First-principles data

formula	symmetry	theory	result	observed
NaScHfO4	Pmc21, No. 26	HSE06 hybrid DFT	calculated minimum direct energy gap 5.83 eV; calculated electronic band gap Eg with SOC included 5.83 eV	-
CoCr2Se4	C2/m, No. 12	HSE06 hybrid DFT	calculated minimum direct energy gap 1.35 eV	-
strontium zirconium selenide (SrZrSe3)	Pnma, No. 62	HSE06 hybrid DFT	calculated minimum direct energy gap 0.76 eV	-
Cs2AgAl3F12	R-3m, No. 166	HSE06 hybrid DFT	calculated minimum direct energy gap 5.86 eV	-
Ga2SiSe	I-42d, No. 122	HSE06 hybrid DFT	calculated minimum direct energy gap 1.92 eV	-
Mg2Ge2AsP3	C2, No. 5	HSE06 hybrid DFT	calculated minimum direct energy gap 2.03 eV; calculated electronic band gap Eg with SOC included 2.02 eV; crystallographic density Dx 3.31 g/cc; decomposition energy (negative if stable) 9 meV atom⁻¹	-
Ag2GeS3	Cmc21	HSE06 hybrid DFT	calculated minimum direct energy gap 1.86 eV; calculated electronic band gap Eg with SOC included 1.68 eV; crystallographic density Dx 4.69 g/cc; decomposition energy (negative if stable) -8 meV atom⁻¹	smallest direct gap = 2.13 eV (powder, UV-vis diffuse reflectance), band gap = 2.04 eV (powder, UV-vis diffuse reflectance), density = 4.82 g/cm³ (orthorhombic, experimental)
chalcopyrite silver aluminum ditelluride	-	HSE06 hybrid DFT	calculated minimum direct energy gap 2.06 eV; calculated electronic band gap Eg with SOC included 1.86 eV	band gap = 2.27 eV (300 K, room-temperature measurement quoted from Tell et al.), band gap = 2.27 eV (chalcopyrite, 300 K)
CaAs2P	P-1, No. 2	HSE06 hybrid DFT	calculated minimum direct energy gap 0.26 eV; calculated electronic band gap Eg with SOC included 0.26 eV	-
Ga2BiP	I-42d, No. 122	HSEsol	calculated minimum direct energy gap 0.61 eV; calculated electronic band gap Eg with SOC included 0.31 eV; crystallographic density Dx 6.39 g/cc; decomposition energy (negative if stable) 55 meV atom⁻¹	-
chalcopyrite cadmium silicon diarsenide	I-42d, No. 122	HSE06 hybrid DFT	calculated minimum direct energy gap 1.51 eV; calculated electronic band gap Eg with SOC included 1.47 eV	band gap = 1.51 eV (chalcopyrite), band gap = 1.55 eV (chalcopyrite, at Γ)
BiIn3S4	Cc, No. 9	HSE06 hybrid DFT	calculated minimum direct energy gap 1.20 eV; calculated electronic band gap Eg with SOC included 1.05 eV	-
Cs2Pd(IO3)6	R-3	HSE06 hybrid DFT	calculated minimum direct energy gap 3.25 eV	-
antimony oxysulfide (Sb2OS2)	P4/nmm, No. 129	HSE06+D3	calculated minimum direct energy gap 0.40 eV; calculated electronic band gap Eg with SOC included 0.21 eV; crystallographic density Dx 5.64 g/cc; decomposition energy (negative if stable) 61 meV atom⁻¹	Sb2OS2 (kermesite, P-1): density = 4.68 g/cm³ (specific gravity)
SrCa3O4	R-3m, No. 166	HSE06 hybrid DFT	calculated minimum direct energy gap 5.38 eV; calculated electronic band gap Eg with SOC included 5.03 eV; crystallographic density Dx 3.86 g/cc; decomposition energy (negative if stable) 20 meV atom⁻¹	-
CuHg2AlTe4	I-4, No. 82	HSE06 hybrid DFT	calculated minimum direct energy gap 1.02 eV; calculated electronic band gap Eg with SOC included 0.77 eV	-
disilver selenide (Ag2Se)	Pnma, No. 62	HSE06 hybrid DFT	calculated minimum direct energy gap 0.32 eV; calculated electronic band gap Eg with SOC included 0.18 eV	Ag2Se (P212121): band gap = 0.15 eV, band gap = 0.08 eV (293 K)
Mg2GeSiN4	I-4, No. 82	HSE06 hybrid DFT	calculated minimum direct energy gap 4.88 eV; calculated electronic band gap Eg with SOC included 4.78 eV	-
As2Te2S	R-3m	DFT-LDA	calculated minimum direct energy gap 0.41 eV	-
sillenite Bi12GeO20	-	HSE06 hybrid DFT	calculated minimum direct energy gap 3.93 eV	-
RbAlTi3O8	Cm, No. 8	HSE06 hybrid DFT	calculated minimum direct energy gap 4.29 eV; calculated electronic band gap Eg with SOC included 4.25 eV	-
Hf2TiO6	P42/mnm	HSE06 hybrid DFT	calculated minimum direct energy gap 4.41 eV; calculated electronic band gap Eg with SOC included 4.35 eV; crystallographic density Dx 7.84 g/cc; decomposition energy (negative if stable) 52 meV atom⁻¹	-
CaMnSe2	R-3m, No. 166	HSE06 hybrid DFT	calculated minimum direct energy gap 2.68 eV	-
YPS	Pnma, No. 62	r2SCAN meta-GGA	calculated minimum direct energy gap 0.55 eV	-